At the r2SCAN+D3(BJ) level, Al2B4N5P [P3m1] (at 6 GPa) shows a calculated band gap of 0.00 eV.
According to r2SCAN meta-GGA, a sheet of InSbSe2Te (remark: doubtful) has an ionization potential of 5.83 eV.
According to DFT (PBE), ReBiO4 [Cmcm] (-3% uniaxial strain along [001], other dimensions held) has a density of states within about 0.4 eV of the Fermi level of 0.224 states/eV per atom.
At the DFT (PBEsol) level, a sheet of ZrS2 (on the lattice of ZrSe2) shows an ionization potential of 6.56 eV.
At the DFT (PBE) level, Ga6InSb7 [R3m] (uniaxial [11-20] strain of +2%) shows an energy relative to the unstrained cell of 2.197 meV/atom and a uniaxial stress, positive in tension of 1.187 GPa.
According to PW91, ZrSe2 [Fm-3m] (remark: doubtful: it includes the strain energy of another functional's geometry) has an energy relative to the P42/nmc structure of 60.01 meV/atom.
According to PET-OMat-S (machine-learned potential), Sr2TiSnO6 [P4/mmm] has a volume of 13.1 Å³ per atom.
At the r2SCAN meta-GGA level, PbSi2 [P3m1] shows a density of 5.566 g/cm³, a mean distance to the nearest neighbour of 2.506 Å, a lattice constant a of 4.192 Å, a lattice constant c of 10.33 Å and a mean distance from the Pb site to its 4 nearest neighbours of 2.628 Å.
At the PW91 level, GeSi2O6 [C222] (remark: doubtful) shows a hole mass (harmonic mean over directions) of 3.062 m_e.
According to DFT-LDA, CoNiAl [Cm] has a density of states within about 0.2 eV of the Fermi level of 1.031 states/eV per atom, a spin polarisation near the Fermi level of -12.70 % and a largest spin moment on one atom of 0.340 μB.
According to DFT-LDA, Ti2SiN [R-3m] (remark: doubtful: it includes the strain energy of another functional's geometry) has an energy of formation of -1.36 eV per atom.
At the DFT (PBE) level, BeLiP [P4/nmm] (+1.5% (001) biaxial strain) shows a lowest optical phonon at the zone centre (negative if imaginary) of 187.5 cm⁻¹, a mean electronic relative permittivity of 8.277 and a long-wavelength refractive index (mean over directions) of 2.877.
According to HSE06@PBE, an atomically thin sheet of GaIn4AlTe3Se3 has a calculated smallest direct gap of 2.271 eV.
At the PBE0 level, geikielite (MgTiO3) [R-3] shows a calculated smallest direct gap of 6.039 eV. Experimentally, it has a band gap of 3.7 eV (298 K).
According to PBE+D3(BJ), NbSnHfS6 [P3m1] has an energy of formation of -1.08 eV per atom.
According to MACE-MPA-0 (machine-learned potential), CdMnSeTe [I-4m2] (remark: not the ground state) has an energy of formation of -0.42 eV per atom.
At the DFT-LDA level, ordered In0.8Al0.2P0.4Sb0.6 [R3m] (+2.25% biaxial strain parallel to (0001), zero out-of-plane strain) shows an energy relative to the unstrained cell of 11.20 meV/atom and a mean in-plane stress, positive in tension of 2.611 GPa.
According to EAM (force field), D022 TaAl3 [I4/mmm] has a volume of 16.8 Å³ per atom. As measured, it has a volume of 15.75 Å³/atom (293 K, diffraction).
At the DFT (PBE) level, titanium dioxide (TiO2) [P42/nmc] shows an energy of formation of -2.91 eV per atom. Measurements on TiO2 (phase not stated) find a formation enthalpy of -3.264 eV/atom (298 K).
At the DFT (PBE) level, In [Fm-3m] shows a density of states within about 0.2 eV of the Fermi level of 0.452 states/eV per atom and a mean Fermi velocity of 14.64 10⁵ m/s.
According to SevenNet-l3i5 (machine-learned potential), ordered CaHf0.5Zr0.5O3 [Fm-3m] has a volume of 14.1 Å³ per atom.
According to rVV10, MoCrO6 [P21/m] has an energy of formation of -1.89 eV per atom.
At the PET-MAD-S 1.6 (machine-learned potential) level, ordered Hf0.5Zr0.5Si0.75Ge0.25 [Pm] (+2.4% (001) biaxial strain) shows a volume of 18.0 Å³ per atom.
According to r2SCAN+rVV10, rock-salt yttrium antimonide [Fm-3m] has a volume of 29.7 Å³ per atom. Experimentally, it has a volume of 29.28 Å³/atom (diffraction).
According to DFT (PBE), PbTiCSn [P3m1] has a density of states within about 0.2 eV of the Fermi level of 0.629 states/eV per atom and a mean Fermi velocity of 2.650 10⁵ m/s.
At the r2SCAN meta-GGA level, CaF2-type cobalt disilicide shows a lowest optical phonon at the zone centre (negative if imaginary) of 339.4 cm⁻¹.
According to r2SCAN meta-GGA, an atomically thin sheet of tin(II) iodide (SnI2) has a calculated band gap of 2.34 eV.
At the DFT (PBE) level, tungsten trioxide (WO3) [Pm-3m] (uniaxial [110] strain of -1%) shows a density of 6.889 g/cm³, a mean distance to the nearest neighbour of 1.911 Å, a shortest distance from O to its first shell of neighbours of 1.910 Å, a longest distance from O to its first shell of neighbours of 1.914 Å and a mean transverse strain of 0.338 %. Experiment gives unstrained WO3 (monoclinic, P21/c) a density of 7.2 g/cm³.
At the DFT (PBE) level, NiCo2VSi2 [Pmn21] (pressurized to 2 GPa) shows a density of states within about 0.4 eV of the Fermi level of 0.979 states/eV per atom.
According to PBE+D3(BJ), ordered Mg0.5Zn0.5Cl2 [C2/m] (+1.2% (100) biaxial strain) has a volume of 22.0 Å³ per atom.
At the DFT (PBEsol) level, NbMoN [P3m1] (lattice fixed to that of TaNbN) shows a density of states within about 0.2 eV of the Fermi level of 0.671 states/eV per atom and a mean Fermi velocity of 5.207 10⁵ m/s.
According to RPBE, A-type Y2O3 [P-3m1] (remark: doubtful: it includes the strain energy of another functional's geometry) has an energy relative to the R-3c structure of 37.37 meV/atom.